Computed values

Compound  Symmetry  System  Method  Result  lab value
Ir6Ba7O19  C2/m  -  a test of r²SCAN's magnetic order (no splitting calculated)  average altermagnetic spin splitting (HSE06) 0.000 eV  -
BaSi3P2Se4  P21  -  r²SCAN+rVV10  magnetic moment 0.0 Bohr magnetons per atom  -
RuNiSr2O6  I4/m  -  r²SCAN+U  calculated band gap Eg 0.0 eV  -
Ca2BiO6As  Cmcm  -  DFT (r2SCAN)  magnetic moment 0.0 Bohr magnetons per atom  -
Mg2As2O5  C2/c  -  DFT-PBE  calculated Eg (direct) 4.24 eV  -
NaGeCl3  P63  -  HSEsol  formation energy per atom -1.3 eV atom⁻¹  -
AlNaSBr2  Ima2  -  DFT (r2SCAN)  formation energy per atom -1.4 eV atom⁻¹  -
RhAgF6  P-1  element: Rh  PBEsol+U+V  average U value from linear response theory 5.74 eV; average metal–ligand intersite Hubbard V from linear response 1.35 eV; fraction of d character at the top of the valence band in PBEsol+U+V 31 %  -
V2BeO2F2  I41md  -  r²SCAN+U  crystallographic density Dx 4.32 g cm⁻³  -
Li4TeO5  I4/m  -  DFT (r2SCAN)  calculated band gap Eg 3.4 eV  -
LiCoO2  Fd-3m  -  DFT (r2SCAN)  magnetic moment 0.0 Bohr magnetons per atom  -
Mn2BrCl3  P21  -  a study of an altermagnet's splitting in HSE06 (with r²SCAN+U+rVV10's k-mesh correction)  average altermagnetic spin splitting (HSE06) 0.083 eV  -
BiAuNa2  Cmcm  -  r²SCAN+rVV10  formation energy per atom -0.4 eV atom⁻¹  -
SnNaN  P63mc  -  HSEsol  cell volume per atom 17 Å^3/atom  volume 17.44 Å³/atom (220 K, diffraction)
Ni6U6Sb5As3  R3  -  r²SCAN+rVV10  magnetic moment 0.6 Bohr magnetons per atom  -
KFeI4  P4/nbm  -  DFT (r2SCAN)  magnetic moment 0.0 Bohr magnetons per atom  -
GaGeTe  R-3m  -  DFT-PBE  calculated band gap Eg 0.3 eV  -
MoZr2B2  P4/mbm  -  DFT (r2SCAN)  bulk modulus B0 198 GPa  -
LiEu2N  R-3m  -  DFT (r2SCAN)  formation energy per atom -0.7 eV atom⁻¹  -
infinite-layer FeSrO2  -  -  hybrid DFT (HSE06)  cell volume per atom 14 Å^3/atom  volume 13.84 Å³/atom (diffraction)
PbBaRa  Pnma  -  hybrid DFT (HSE06)  calculated Eg (direct) 0.15 eV  -
NaB2F7  C2  -  DFT (r2SCAN)  bulk modulus B0 11 GPa  -
InCuNiMn  F-43m  -  DFT (r2SCAN)  cell volume per atom 14 Å^3/atom  -
AgK2As  Cmcm  -  DFT (r2SCAN)  cell volume per atom 30 Å^3/atom  AgK2As (C2221): volume 29.86 Å³/atom (diffraction)